Calculated properties

PBEsol gives the Au-In compound Au₃In (space group Pmmn) (+1.5% shear deformation between [010] and [100]) a density of states within about 0.2 eV of the Fermi level of 0.304 states/eV per atom, an energy relative to the unstrained cell of 0.516 meV/atom and a shear stress of 0.537 GPa.
HSE06 gives the Sr-Ag-Cd compound Sr₂AgCd (space group P2₁/m) a density of states within about 0.2 eV of the Fermi level of 0.653 states/eV per atom.
PBEsol gives the molybdenum tin boride Mo₂SnB (space group R3m) (keeping the Mo₂SnC lattice) a density of states within about 0.2 eV of the Fermi level of 0.646 states/eV per atom and a mean Fermi velocity of 3.905 10⁵ m/s.
r2SCAN+rVV10 gives cubic Laves phase LaAl₂ (space group Fd-3m) a density of states within about 0.2 eV of the Fermi level of 0.579 states/eV per atom.
SCAN gives the manganese rhenium boride MnReB₈ (space group P2/m) a density of states within about 0.2 eV of the Fermi level of 0.203 states/eV per atom, a spin polarisation near the Fermi level of -0.51 % and a largest spin moment on one atom of 0.844 μB.
LDA (VWN) gives NaCl-type NpSe a density of states within about 0.2 eV of the Fermi level of 3.841 states/eV per atom, a mean Fermi velocity of 0.922 10⁵ m/s, a spin polarisation near the Fermi level of 83.84 % and a largest spin moment on one atom of 3.630 μB. When it is measured, the ordered moment is 1.3 μB (for Np).
r2SCAN predicts that D022 NbAl3 (space group I4/mmm) (+0.75% shear strain between [100] and [001]) has a density of states within about 0.2 eV of the Fermi level of 0.147 states/eV per atom, an energy relative to the unstrained cell of 0.319 meV/atom and a shear stress of 0.866 GPa.
rVV10+SOC predicts that the rhodium lead sulfide Rh₃Pb₂S₂ (space group R-3m) (+1.6% equibiaxial strain in (0001)) has a density of states within about 0.2 eV of the Fermi level of 0.603 states/eV per atom.
r2SCAN+D3(BJ) gives the palladium niobium selenide PdNb₂Se₆ (space group C2/m) (-1.5% equibiaxial strain in (100)) a density of states within about 0.2 eV of the Fermi level of 0.497 states/eV per atom, an energy relative to the unstrained cell of 2.577 meV/atom and a mean in-plane stress, positive in tension of -1.188 GPa.
LDA gives Ti₂MnIr₂NiAl₂ (space group P-4m2) a density of states within about 0.2 eV of the Fermi level of 0.439 states/eV per atom.
HSE06 predicts that the Zn-Sn-Bi compound ZnSnBi₂ (space group I-42d) has a density of states within about 0.2 eV of the Fermi level of 0.021 states/eV per atom.
LDA predicts that Ru3IrNiAl5 (space group P4mm) has a density of states within about 0.2 eV of the Fermi level of 0.518 states/eV per atom.
PBEsol predicts that the lanthanum scandium oxide LaScO (space group P4/nmm) (keeping the LaAlO lattice) has a density of states within about 0.2 eV of the Fermi level of 1.313 states/eV per atom, a shear modulus (Hill average) of 20.11 GPa, a Young's modulus (Hill average) of 55.38 GPa, an elastic constant C11 of 96.46 GPa, an elastic constant C12 of 65.28 GPa and an elastic constant C13 of 58.15 GPa.
r2SCAN+SOC predicts that VSn (space group P213) (on the lattice of VGe) has a density of states within about 0.2 eV of the Fermi level of 0.487 states/eV per atom.
mBEEF gives the Mn-Cu-Al compound Mn₄Cu₃Al (space group Immm) (at a pressure of 12 GPa) a density of states within about 0.2 eV of the Fermi level of 0.656 states/eV per atom.
PBEsol gives a nanosheet of molybdenum rhenium selenide MoReSe₄ (uniaxially strained by -0.5% along a shortest lattice vector) a density of states within about 0.2 eV of the Fermi level of 0.409 states/eV per atom, an energy relative to the unstrained cell of 0.224 meV/atom and a uniaxial stress, positive in tension of -0.523 N/m.
HISS predicts that the W-Co-Al compound W₃Co₂Al₃ (space group P-62m) (-1.2% equibiaxial strain in (11-20)) has a density of states within about 0.2 eV of the Fermi level of 0.360 states/eV per atom, an energy relative to the unstrained cell of 3.725 meV/atom and a mean in-plane stress, positive in tension of -3.729 GPa.
AM05 gives the Ti-Al-Ta-Re compound TiAl₅TaRe₂ (space group Cm) a density of states within about 0.2 eV of the Fermi level of 0.522 states/eV per atom.
r2SCAN gives the Ti-Co compound TiCo₅ (space group Cm) (remark: doubtful) a density of states within about 0.2 eV of the Fermi level of 0.903 states/eV per atom, a spin polarisation near the Fermi level of -44.34 % and a largest spin moment on one atom of 1.649 μB.
r2SCAN gives the Mo-Pt compound MoPt₅ (space group P-62m) a density of states within about 0.2 eV of the Fermi level of 1.143 states/eV per atom.
r2SCAN predicts that Re3Cr2 (space group P4/mmm) has a density of states within about 0.2 eV of the Fermi level of 1.001 states/eV per atom.
PBEsol+SOC gives the lanthanum palladium copper silicide La₂PdCuSi₄ (space group Amm2) a density of states within about 0.2 eV of the Fermi level of 0.312 states/eV per atom.
rSCAN predicts that the Pd-Cu compound PdCu (space group R-3m) (at a pressure of 9 GPa) has a density of states within about 0.2 eV of the Fermi level of 0.424 states/eV per atom and a mean Fermi velocity of 6.836 10⁵ m/s.
PBEsol gives the Co-Zn compound CoZn (space group P4/mmm) a density of states within about 0.2 eV of the Fermi level of 1.542 states/eV per atom, a mean Fermi velocity of 2.332 10⁵ m/s, a spin polarisation near the Fermi level of -78.92 % and a largest spin moment on one atom of 1.140 μB.